1. Mg3ZnSe4 (space group Cm): PET-OMAD-S (machine-learned potential) K0 49 GPa
2. tetragonal Al3As2P (space group No. 119): LDA K0 80 GPa
3. GaAlP2 (space group I-42d): PBEsol K0 86 GPa
4. trigonal CN2NbZr2 (space group No. 156): PET-OMAD-S (machine-learned potential) K0 247 GPa
5. K2SnF6 (space group Fm-3m): PBEsol K0 17 GPa
6. rock-salt zinc monoxide (space group No. 225): PBE K0 168 GPa; vs observed: bulk modulus = 194 GPa (powder, 300 K, high-pressure X-ray diffraction)
7. hexagonal lanthanum sesquioxide (space group No. 164), external pressure of 4 GPa: PET-OMAD-S (machine-learned potential) (remark: doubtful: it relaxed to a cell whose proportions differ from the given one's by over 8%) K0 174 GPa; vs observed: La2O3 (P-3m1): bulk modulus = 102 GPa (powder, high-pressure X-ray diffraction)
8. trigonal InN2Sc (space group No. 156): PET-MAD-S 1.6 (machine-learned potential) K0 132 GPa
9. hexagonal N4NbTiZr2 (space group No. 187): r2SCAN K0 279 GPa
10. orthorhombic MoN2Nb (space group No. 25): PBEsol K0 358 GPa
11. half-Heusler NbRuSb (space group No. 216): PBEsol K0 186 GPa
12. AgCuAl2 (space group R3m): EAM (force field) (remark: doubtful: it relaxed to a cell whose proportions differ from the given one's by over 8%) K0 110 GPa